DFT results

carobbiite (KF) by DFT-PBE -> Hill-averaged shear modulus G_H 16.77 GPa, Young's modulus (Voigt–Reuss–Hill average) 42.31 GPa, second-order elastic constant C11 60.48 GPa, second-order elastic constant C12 14.18 GPa, second-order elastic constant C44 13.48 GPa, ν_VRH 0.262 [expt.: shear modulus = 16.7 GPa (NaCl structure, polycrystal, 298 K, Voigt-Reuss-Hill average of single-crystal constants, from single-crystal elastic constants), Young's modulus = 41 GPa, C11 = 65.6 GPa (NaCl structure, single crystal, 298 K, adiabatic, ultrasonic), C12 = 15.2 GPa (cubic, single crystal, 295 K), C44 = 12.32 GPa (single crystal, 300 K), Poisson's ratio = 0.274 (298 K)]
GaBNAs [P6̄m2], +0.5% biaxial strain parallel to (0001) by PBE+D3(BJ) -> Hill-averaged shear modulus G_H 43.26 GPa, Young's modulus (Voigt–Reuss–Hill average) 107.6 GPa, second-order elastic constant C11 372.6 GPa, second-order elastic constant C12 126.3 GPa, second-order elastic constant C13 1.25 GPa, second-order elastic constant C33 27.97 GPa
Ru₃Ir [Pm3̄m] by PET-OMAD-S (machine-learned potential) -> Hill-averaged shear modulus G_H 234.6 GPa, Young's modulus (Voigt–Reuss–Hill average) 568.9 GPa, highest Γ-point phonon frequency of the simulation cell 177.0 cm^-1, enthalpy of mixing ΔH_mix with respect to pure Fm3̄m iridium and Fm3̄m ruthenium -47.81 meV per atom, ν_VRH 0.212, aggregate compressional wave velocity V_P 6.499 km/s
Cd₂HgS₂Se [I4̄m2] by DFT-PBEsol -> Hill-averaged shear modulus G_H 16.17 GPa, Young's modulus (Voigt–Reuss–Hill average) 44.38 GPa, second-order elastic constant C11 85.90 GPa, second-order elastic constant C12 36.39 GPa, second-order elastic constant C13 51.65 GPa
LuBS₃ [R3̄c] by DFT-PBEsol -> Hill-averaged shear modulus G_H 28.26 GPa, Young's modulus (Voigt–Reuss–Hill average) 75.13 GPa, second-order elastic constant C11 132.7 GPa, second-order elastic constant C12 65.82 GPa, second-order elastic constant C13 54.91 GPa
Ta3TiC4 [P4/mmm] by PET-OMAD-S (machine-learned potential) -> Hill-averaged shear modulus G_H 167.3 GPa, Young's modulus (Voigt–Reuss–Hill average) 422.1 GPa, second-order elastic constant C11 508.1 GPa, second-order elastic constant C12 257.4 GPa, second-order elastic constant C13 121.4 GPa, second-order elastic constant C33 637.0 GPa
CaCS₃ [R3̄c] by MACE-MPA-0 (machine-learned potential) (remark: doubtful: it relaxed to a cell whose proportions differ from the given one's by over 8%) -> Hill-averaged shear modulus G_H 4.64 GPa, Young's modulus (Voigt–Reuss–Hill average) 13.31 GPa, second-order elastic constant C11 38.78 GPa, second-order elastic constant C12 30.14 GPa, second-order elastic constant C13 30.20 GPa, second-order elastic constant C33 49.99 GPa
TaAs [Fdd2] by DFT-PBEsol -> Hill-averaged shear modulus G_H 105.3 GPa, Young's modulus (Voigt–Reuss–Hill average) 267.0 GPa, highest Γ-point phonon frequency of the simulation cell 283.6 cm^-1, ν_VRH 0.268, aggregate compressional wave velocity V_P 5.166 km/s, aggregate shear-wave velocity V_S 2.909 km/s
rock-salt NaBr [Fm3̄m] by DFT-PBEsol -> Hill-averaged shear modulus G_H 12.16 GPa, Young's modulus (Voigt–Reuss–Hill average) 30.71 GPa, second-order elastic constant C11 45.62 GPa, second-order elastic constant C12 9.52 GPa, second-order elastic constant C44 9.29 GPa, highest Γ-point phonon frequency of the simulation cell 151.3 cm^-1 [expt.: shear modulus = 12 GPa (polycrystal, 298 K), Young's modulus = 28 GPa (cubic, polycrystal, 293 K), C11 = 41.1 GPa, C12 = 9.7 GPa (rock-salt, single crystal, 293 K), C44 = 9.7 GPa (rock-salt, single crystal, 293 K)]
Ba2NBr [C2/m] by DFT-PBEsol -> Hill-averaged shear modulus G_H 18.88 GPa, Young's modulus (Voigt–Reuss–Hill average) 49.48 GPa, highest Γ-point phonon frequency of the simulation cell 347.6 cm^-1, ν_VRH 0.310, aggregate compressional wave velocity V_P 3.555 km/s, aggregate shear-wave velocity V_S 1.865 km/s
ordered Ge₀.₅Si₀.₅C [P6̄m2], +1.5% shear, axes [112̄0] and [0001] by PBE+D3(BJ) -> Hill-averaged shear modulus G_H 53.93 GPa, Young's modulus (Voigt–Reuss–Hill average) 134.1 GPa, strain energy per atom 0.090 meV per atom, shear stress 0.133 GPa, ν_VRH 0.244
TlI [Cmcm] by DFT-PBEsol -> Hill-averaged shear modulus G_H 8.10 GPa, Young's modulus (Voigt–Reuss–Hill average) 21.14 GPa, ν_VRH 0.306, aggregate compressional wave velocity V_P 1.971 km/s, aggregate shear-wave velocity V_S 1.042 km/s